Simulation summary

1T-SnSe2 (P-3m1), +3.6% shear strain between [1-100] and [0001]; r2SCAN+D3(BJ) (remark: doubtful); directionally averaged hole effective mass (harmonic mean) 0.966 m₀
PbVO3 (P4mm), spins alternating (100) planes; DFT-LDA (remark: doubtful: it includes the strain energy of another functional's geometry); energy relative to the solution obtained from ferromagnetic initial spins 2.04 meV per V atom
SiC (P3m1); DFT (PBE); crystal density 3.171 g/cm³; average nearest-neighbor distance ⟨d<sub>NN</sub>⟩ 1.895 Å; lattice constant a 3.094 Å; c-axis lattice parameter 12.66 Å; d<sub>min</sub>(Si–any atom) 1.894 Å [experiment: SiC (α, P63mc): density 3190 kg/m³ (ceramic)]
ordered GaTe<sub>0.25</sub>Se<sub>0.375</sub>S<sub>0.375</sub> (P3m1); PET-MAD-S 1.6+D3(BJ) (machine-learned potential); E<sub>form</sub> -0.64 eV per atom
ordered Ge<sub>0.5</sub>Si<sub>0.5</sub>S<sub>2</sub> (I-4); GW (G0W0@PBE); calculated band gap E<sub>g</sub> 3.83 eV
Li<sub>2</sub>NbSbO<sub>6</sub> (R3); SevenNet-l3i5 (machine-learned potential); average volume per atom 11.8 Å3/atom
ordered Sn<sub>0.5</sub>Ge<sub>0.25</sub>Si<sub>0.25</sub> (R3m), biaxial ε<sub>∥</sub> = +1.2%, (0001) plane; DFT (PBE); average volume per atom 29.5 Å3/atom
cubic NaTaO<sub>3</sub>, ε_[001] = -1.5%, uniaxial; GW (G0W0@PBE); calculated minimum direct energy gap 4.260 eV [experiment: unstrained NaTaO3 (perovskite, Pnma): band gap 4.0 eV (approximate)]
Mg4SSeTe2 (Cm); PBEsol+D3(BJ); directionally averaged hole effective mass (harmonic mean) 0.554 m₀
Ta3AlC2 (P63/mmc), +3.6% biaxial strain in the (0001) plane; RPBE; average volume per atom 14.1 Å3/atom [experiment: unstrained Ta3AlC2 (P63/mmc): volume 13.18 Å³/atom (293 K, diffraction)]
LaScIn6 (P4/mmm), +1.2% biaxial strain in the (001) plane; DFT (PBEsol) (remark: doubtful); density of electronic states g(E) within roughly 0.2 eV on either side of the Fermi level 0.485 states/eV per atom; strain-induced change in total energy 2.534 meV atom⁻¹
Cs<sub>3</sub>FBr<sub>2</sub> (P-6m2); PET-MAD-S 1.6 (machine-learned potential); E<sub>form</sub> -2.30 eV per atom
bixbyite Mn<sub>2</sub>O<sub>3</sub> (Ia-3); MACE-MPA-0 (machine-learned potential); average volume per atom 11.2 Å3/atom [experiment: volume 10.43 Å³/atom (diffraction)]
NaLiCu2Te2 (P-3m1); WC; average volume per atom 20.6 Å3/atom
CoNi<sub>3</sub>Si<sub>8</sub> (R-3m); DFT-LDA; density of electronic states g(E) within roughly 0.4 eV on either side of the Fermi level 0.210 states/eV per atom
Cd2SSe (P-4m2), +2% uniaxial strain along [100], other dimensions held; HSE06@PBE; calculated minimum direct energy gap 1.418 eV